Calculations on Ag6AsPSe8 (space group #6) with evGW0@r2SCAN yield a calculated E_gap of 1.02 eV.

With HISS, we obtain for a (001)-oriented scheelite ScVO4 surface (thickness t = 10.6 Å) a calculated E_gap of 4.85 eV. Experimentally, bulk ScVO4 (I41/amd) has an optical gap of 3.49 eV (77 K, lowest band of the luminescence excitation spectrum).

With PBEsol+DMFT, we obtain for the (11-20) surface of MgSc2MnO6 (space group R-3) (7.9 Å film) a calculated E_gap of 1.41 eV.

Calculations on Ir4PtCu (space group #38) with HSE06 hybrid DFT yield a calculated E_gap of 0.00 eV.

With r2SCAN meta-GGA, we obtain for a (11-20)-oriented ordered In0.25Al0.75As surface (space group #156) (thickness t = 8.2 Å) a calculated E_gap of 1.96 eV.

Calculations on the (110) surface of Mg2ScZn (space group P4mm) (13.3 Å film) with HSE06 hybrid DFT yield a calculated E_gap of 0.00 eV.

With r2SCAN meta-GGA, we obtain for AlGaPAs (space group I-4m2) a calculated E_gap of 0.00 eV.

With rev-vdW-DF2, we obtain for Y6SiTe3S2 (space group #12) a calculated E_gap of 0.00 eV.

With TM, we obtain for the (11-20) surface of HgSbAs (space group R3m) (9.7 Å film) a calculated E_gap of 0.31 eV.

Calculations on the (110) surface of BaCaCdPAs (space group Cmc21) (12.7 Å film) with DFT (PBEsol) yield a calculated E_gap of 0.88 eV.

Calculations on a (10-11)-oriented Ti2Au2C surface (space group #166) (thickness t = 5.2 Å) with HISS yield a calculated E_gap of 0.00 eV.

Calculations on BaMgAg (space group #139) with HSE06 hybrid DFT yield a calculated E_gap of 0.00 eV.